First-principles data

Task: estimate the PBEsol result for AgAl4 intermetallic (R-3m).
Answer: volume 16.2 Å³/atom

Q: What does PBEsol give for TaNb6In intermetallic (Pm-3)?
A: The bulk modulus is 179 GPa.

Q: What does PBEsol give for Au2CdI4 (P-42m)?
A: The computed electronic band gap is 0.83 eV.

Task: estimate the r2SCAN result for Ag2PbI4 (silver lead iodide) (C2/m).
Answer: avg. 1NN shell distance (I site) 2.948 angstrom

Task: estimate the LDA result for Y4Te3SeS3 (C2) (remark: doubtful: it includes the strain energy of another functional's geometry).
Answer: energy relative to the composition-weighted average of Y4Te3S4 and Y4Te3Se4 in their C2/m forms 3.501 meV per atom

Task: estimate the r2SCAN result for Y3Cu2PdIn3 intermetallic (P-62m).
Answer: E_form -0.63 eV atom⁻¹

In the lab, Si (Ia-3) at ambient pressure shows a thermal conductivity of 20 W/(m K) (polycrystal, 300 K, measured total).
Q: What does PET-MAD-S 1.6 (machine-learned potential) give for Si (Ia-3) (at a pressure of 3 GPa) (remark: metallic, and in good metals electrons carry most of the heat; the lattice part leaves out scattering by electrons, so may be too high)?
A: The Tr(κL)/3 at 300 K is 32.59 W m-1 K-1 and the mean phonon thermal conductivity κph at 300 K, excluding phonon-isotope scattering is 33.55 W m-1 K-1.

Q: What does optPBE-vdW give for Ta2VSi2Ge (Cmmm)?
A: The electronic density of states near the Fermi level (within about 0.2 eV) is 0.562 states/eV per atom.

Task: estimate the r2SCAN result for LiNa2CuO2 (lithium sodium copper oxide) (I4/mmm).
Answer: static relative permittivity 8.2

Q: What does PET-OMat-S (machine-learned potential) give for Cs2NaLiMn2Te4 (C222) (remark: not the ground state)?
A: The volume is 34.9 Å³/atom.

Task: estimate the LDA (VWN) result for CsAgSe (cesium silver selenide) (P4/nmm).
Answer: conduction-band effective mass 0.14 m₀

Task: estimate the TM result for Bi4As2S3 (P-3m1).
Answer: computed direct band gap 0.937 eV